Compound & Space group & Case & Method & Remark & Volume [Å3/atom] & experiment \\
\hline
AsMo & No. 109 & - & GGA-PBEsol & - & 15.9 & - \\
wurtzite MgTe & - & (0001) biaxial strain, ε = -2.4% & SevenNet-0+D3(BJ) (machine-learned potential) & - & 32.2 & unstrained MgTe (P63mc): volume 33.00 Å³/atom (diffraction) \\
Hf2O8SiSn & No. 119 & (100) biaxial strain, ε = +1.5% & MACE-MPA-0+D3(BJ) (machine-learned potential) & - & 12.3 & - \\
FeSi-type GeRu & - & - & GGA-PBE & - & 14.6 & - \\
MoS4Ta & No. 187 & (0001) biaxial strain, ε = +1.5% & PBE+D3(BJ) & - & 18.5 & - \\
HfGeW2O10 & Pmm2 & - & PET-OMat-S (machine-learned potential) & - & 13.1 & - \\
Ba2O9PbSn3 & No. 123 & - & GGA-PBE & doubtful & 14.3 & - \\
zinc-blende AlAs & F-43m & +1.5% biaxial strain in the (001) plane & PET-OMat-S+D3(BJ) (machine-learned potential) & - & 23.1 & unstrained AlAs (F-43m): volume 22.67 Å³/atom (diffraction) \\
B1 CV & - & - & GGA-PBEsol & - & 8.8 & volume 9.14 Å³/atom (diffraction) \\
ZnSiN2 & R3m & - & GGA-PBEsol & - & 10.4 & - \\
LaMn2NaO6 & No. 123 & -0.8% [110] uniaxial strain & GGA-PBEsol & not the ground state & 10.6 & - \\
Si3Ti3W2 & No. 193 & - & GGA-PBE & - & 15.3 & - \\
Al5As4GaSb2 & No. 1 & (100) biaxial strain, ε = -1% & GGA-PBE & - & 25.3 & - \\
Ga4PBiSb2 & I-4 & - & DFT-LDA & - & 26.1 & - \\
O9Pb3Ti2Zr & No. 25 & - & r²SCAN & - & 13.6 & - \\
alpha-Cl2Hg3S2 & - & at 1 gigapascals & PET-OMAD-S (machine-learned potential) & - & 24.8 & Cl2Hg3S2 (I213) at ambient pressure: volume 25.52 Å³/atom (diffraction) \\